LaSi2Ge3 [Imm2, no. 44] was studied in r²SCAN, where its calculated VBM–CBM gap equals 0.0 eV. Hg3Zn3Se5Te [P3m1] was studied in B3PW91, where its calculated VBM–CBM gap equals 0.9 eV. chalcopyrite AlAgSe2 was studied in DD-r2SCANH, where its calculated VBM–CBM gap equals 2.6 eV. Measurements on AlAgSe2 (I-42d) find a band gap of 2.7 eV (powder, diffuse reflectance). Within HSE, MoZr2N [Immm, no. 71] is found to have a calculated VBM–CBM gap of 0.0 eV. ThHfCl8 [I-4m2, no. 119] was studied in TASK, where its calculated VBM–CBM gap equals 4.4 eV. Within B3PW91, GaB2P3 [P3m1, no. 156] (pressurized to 4 GPa) is found to have a calculated VBM–CBM gap of 1.1 eV. Within RS-DDH, ScYNa2Se3S [Pm, no. 6] is found to have a calculated VBM–CBM gap of 2.8 eV. Within r2SCAN+D4, Ag3Sb [Pmmn, no. 59] is found to have a calculated VBM–CBM gap of 0.0 eV. When Ag3Sb (phase not stated) is measured, the band gap is 0 eV (metallic, no gap). PdNbGe [P6_3mc, no. 186] was studied in LDA, where its calculated VBM–CBM gap equals 0.0 eV. Within HSE, Lu4PbBaO8 [Amm2, no. 38] is found to have a calculated VBM–CBM gap of 4.1 eV. double perovskite TaAlSr2O6 ((110) biaxial strain, ε = +2%) was studied in r2SCANh, where its calculated VBM–CBM gap equals 4.8 eV. Within HSE, ordered Cs0.5Na0.5S [Imm2, no. 44] is found to have a calculated VBM–CBM gap of 2.6 eV. HgAg2SiS2Te2 [Fmm2, no. 42] was studied in HSE12+SOC, where its calculated VBM–CBM gap equals 1.1 eV. Al4ZnIr5 [P4/mmm, no. 123] was studied in BEEF-vdW, where its calculated VBM–CBM gap equals 0.0 eV. Within HSE, ZnHgSTe [R3m, no. 160] is found to have a calculated VBM–CBM gap of 0.0 eV. Within LDA, Ta2NiAu [P4mm] is found to have a calculated VBM–CBM gap of 0.0 eV. Within M05, Y2Ge2O7 [C2/m, no. 12] is found to have a calculated VBM–CBM gap of 7.1 eV. Within r²SCAN, Pd7Co [I4/mmm, no. 139] is found to have a calculated VBM–CBM gap of 0.0 eV. Within HSE12+SOC, Cu3TaTi2 [P2/m, no. 10] is found to have a calculated VBM–CBM gap of 0.0 eV. Within HISS, W3Nb [Immm, no. 71] (pressurized to 8 GPa) is found to have a calculated VBM–CBM gap of 0.0 eV. AlInAsSb [Pmm2, no. 25] was studied in GW (G0W0 from HSE06), where its calculated VBM–CBM gap equals 1.1 eV. SrGeNb2O8 [C2/m, no. 12] ((001) biaxial strain, ε = -2%) was studied in rev-vdW-DF2, where its calculated VBM–CBM gap equals 3.6 eV. WMgO4 [C2/c, no. 15] was studied in HSE, where its calculated VBM–CBM gap equals 5.3 eV. Measurements on WMgO4 (wolframite, P2/c) find a band gap of 4.06 eV (direct, optical absorption). Within DD-RSH-CAM, ordered CdS0.6Se0.4 [I-4m2, no. 119] (+2% strain applied along the [001] axis) is found to have a calculated VBM–CBM gap of 2.1 eV.